DFT results

With DFT (PBEsol), we obtain for the (10-10) surface of w-BN (P63mc) (6.6 Å film) a calculated electronic band gap of 4.49 eV. In experiments on bulk BN (h-BN, P63/mmc), the band gap is 5.97 eV (approximate). With DFT (r2SCAN), we obtain for Nb₆SiC₂N₃ (Amm2) a calculated electronic band gap of 0.00 eV. With HSEsol, we obtain for the (11-20) surface of Si2GeSn (P3m1) (8.2 Å film, hydrogen-capped) a calculated electronic band gap of 2.01 eV. With DFT (PBE), we obtain for 1T-Nb2CS2 (P-3m1) a calculated electronic band gap of 0.00 eV. Experiment gives Nb2CS2 (MXene) a band gap of 0 eV (a metal, no gap). Calculations on the (110) surface of zinc-blende GaP (F-43m) (13.6 Å film) with DFT (PBE) yield a calculated electronic band gap of 1.03 eV. Experiment gives bulk GaP (zincblende, F-43m) a band gap of 2.3 eV (300 K). With PBE0@PBE, we obtain for In₂Al₃GaN₆ (Cm) a calculated electronic band gap of 3.10 eV. With DFT (PBE), we obtain for InSb₃Se₂Te₄ (Cm) (remark: doubtful: the gap is so narrow that the bands may be crossed or inverted) a calculated electronic band gap of 0.14 eV. With DFT (PBEsol), we obtain for the (11-20) surface of Sn2GeSeTe2 (P3m1) (4.3 Å film) a calculated electronic band gap of 0.74 eV. Calculations on a (110) slab of half-Heusler YNiBi (F-43m) (13.5 Å film) with DFT (r2SCAN) (remark: doubtful: so small a gap may close between the k-points) yield a calculated electronic band gap of 0.07 eV. Calculations on CaHfO₂F₂ (R3m) with HSE06@PBE yield a calculated electronic band gap of 6.42 eV. With DFT (r2SCAN), we obtain for a (0001)-cut slab of Ni (about 12 Å thick, with Au for the outermost Ni) a calculated electronic band gap of 0.00 eV. Calculations on a (0001) slab of Fe₃Ni₂ (R-3m) (8.2 Å film) with DFT (PBE) yield a calculated electronic band gap of 0.00 eV. Calculations on a (11-20) slab of Li₅NCl₂ (R-3m) (3.6 Å film) with r2SCAN+D3(BJ) yield a calculated electronic band gap of 1.41 eV. Calculations on Sr₂PbSnO₆ (C2/m) with GW (G₀W₀@PBE) yield a calculated electronic band gap of 1.46 eV. With HSE06@PBE, we obtain for the (100) surface of Cd2SSe (Pmn21) (8.4 Å film) a calculated electronic band gap of 2.32 eV. With DFT (PBEsol), we obtain for a (10-10) slab of HfFeGe (P-62m) (5.6 Å film) a calculated electronic band gap of 0.00 eV. Calculations on a (110) slab of SnS₂ (I-42d) (9.7 Å film) with HSE06@PBE yield a calculated electronic band gap of 2.67 eV. When bulk SnS2 (phase not stated) is measured, the band gap is 2.18 eV (bulk). With PBE0@PBE, we obtain for a (110) slab of zinc blende AlN (14.0 Å film) a calculated electronic band gap of 4.63 eV. Measurements on bulk AlN (zincblende, F-43m) find a band gap of 5.34 eV. Calculations on the (001) surface of CuSe2 (Pa-3) (9.1 Å film) with DFT (PBEsol) yield a calculated electronic band gap of 0.00 eV. As measured, bulk CuSe2 (Pa-3) has a band gap of 0 eV (a metal, no gap). Calculations on a two-dimensional structure of Bi₂Te₃ (R-3m) (3 layers) with DFT (LDA) yield a calculated electronic band gap of 0.42 eV. When Bi2Te3 (rhombohedral tetradymite, R-3m) is measured, the band gap is 0.14 eV (film, 10 layers, 300 K, ARPES). With HSE06@PBE, we obtain for HgZnS₂ (R3m) a calculated electronic band gap of 1.28 eV. With HSE06@PBE, we obtain for Ga3Al2PAs4 (Cm) a calculated electronic band gap of 1.71 eV. Calculations on BSb (F-43m) with WC yield a calculated electronic band gap of 0.68 eV. Calculations on perovskite KZnF3 (Pm-3m) with r2SCAN+D3(BJ) yield a calculated electronic band gap of 4.67 eV.